Crystal  Space group  Case  experiment  Method  Remark  Volume [Å³/atom]
TaNb₁₀  C2/m  P = 5 GPa  -  r2SCAN  -  17.5
ordered Cd₀.₈Hg₀.₂O  C2/m  (001) in-plane biaxial strain of +2.4%  -  SevenNet-0 (machine-learned potential)  -  14.2
CaCuFeP₂  I-4m2  -  -  PBEsol  not the ground state  14.4
cubic WO₃  -  -  WO3 (P21/c): volume = 13.22 Å³/atom (diffraction)  PBEsol  -  13.7
ReFe₂Al  F-43m  -  -  SCAN  doubtful  12.5
Ta₅NbMo₆  Immm  -  -  PBEsol  -  16.3
W4Ni  I4/m  -2% biaxial strain in the (001) plane  -  r2SCAN  -  14.8
ZnSnP14  Pnma  -3% uniaxial strain along [010]  -  PET-MAD-S 1.6 (machine-learned potential)  -  21.0
Mg₅HgS₄Se₂  P3m1  -  -  r2SCAN  -  24.3
Zr4FeNiBi2  Pm  -  -  MACE-MPA-0 (machine-learned potential)  -  20.8
MoPd  Pmma  +3% biaxial strain in the (100) plane  -  EAM (force field)  -  17.0
Cd3CaO4  Cmmm  -  -  MS-B86bl  -  13.7
Ir₃Ge₄  R-3m  -  -  r2SCAN  -  16.7
Ga₄SnSb₂Se  I-42m  -  -  PBEsol  -  27.6
TaSeS  R3m  R3m ordering, 25% unlike pairs  -  r2SCAN+D3(BJ)  -  20.7
MgAg2F12  P-4m2  -  -  SevenNet-l3i5+D3(BJ) (machine-learned potential)  doubtful: it relaxed to a cell whose proportions differ from the given one's by over 8%  17.8
LiYTi₂O₆  R3  +0.5% [11-20] uniaxial strain  -  PBEsol  -  10.8
NaSbO₂  C2/c  -  -  PBEsol  -  15.1
Pb2Zn2SSe3  P3m1  -  -  PBEsol  -  27.9
KSnAs  P6₃mc  (10-10) in-plane biaxial strain of -1%  unstrained KSnAs (P63mc): volume = 31.21 Å³/atom (diffraction)  r2SCAN  -  31.2
AuHg₂AlS₄  I-42m  -  -  PET-OMat-S (machine-learned potential)  -  24.0
Nb₅Ge₃  I4/mcm  P = 5 GPa  -  PET-MAD-S 1.6 (machine-learned potential)  -  16.4
WInOI4  C2/m  -  -  rev-vdW-DF2  -  30.5
B20 CoSi  P2₁3  (110) in-plane biaxial strain of -3%  -  N12  -  10.4